Calculated properties

r2SCAN gives Sc2Zr5GeSe14 (space group P-1) a formation energy of -1.51 eV/atom. the study of a defect (r²SCAN, against HSE06's band edges) gives the H interstitial in CuAlTe2 (space group Pmc21, No. 26) a defect's formation energy in mid-gap, under the growth that favours it of 1.41 eV. r2SCAN gives Fe3Al13 (space group R3c, No. 161) a volume of 14.3 Å³/atom. HSE06 predicts that Sr5V3O13 (space group P63/m, No. 176) has a calculated least direct gap of 3.49 eV. PBEsol gives K5As4 (space group C2/m) a density of 2.90 g/cm³, an energy above competing phases of -10 meV/atom and a states at Fermi level of 0.19 per eV per atom. r2SCAN predicts that Ru2TaIn (space group Fm-3m) has a volume of 15.8 Å³/atom. r2SCAN predicts that KTl7U2O10 (space group Cm, No. 8) has a formation energy of -1.85 eV/atom. r2SCAN gives Ti6AlC4 (space group Cmcm, No. 63) a bulk modulus of 191 GPa. HSE06 gives delafossite CuInO2 (space group R-3m, No. 166) a magnetic moment of 0.00 μB/atom. r2SCAN predicts that the (010) surface of CsBiO(SO4) (space group P-1, No. 2) has an ionization potential of 5.47 eV. a hybrid's calculation of manganese's light (HSE06 ΔSCF on r²SCAN+U's structure, scaled to measurement) gives K2SrBr4 (space group Pbam, No. 55) (ion: Mn2+, site: Sr) an energy of Mn²⁺'s emission of 2.1 eV. r2SCAN gives α-Bi2O3 (10-1) a surface energy of 0.40 J/m2. r2SCAN predicts that Co3GeSi2 (20-21) (space group P6/mmm, No. 191) (spin polarisation off) has a work function of 4.99 eV. r2SCAN predicts that W2AlGeSi2 (space group Aem2, No. 39) has a density of 10.20 g/cm³, a cohesive energy of 5.62 eV/atom and a states at Fermi level of 0.297 per eV per atom. PBEsol gives NbSb2 (space group C2/m, No. 12) a bulk modulus of 108 GPa. r2SCAN gives NiBi3 (space group Pnma) a density of 10.31 g/cm³, a cohesive energy of 2.85 eV/atom and a states at Fermi level of 0.579 per eV per atom. When it is measured, the density is 10.9 g/cm³ (single crystal, X-ray density, X-ray diffraction).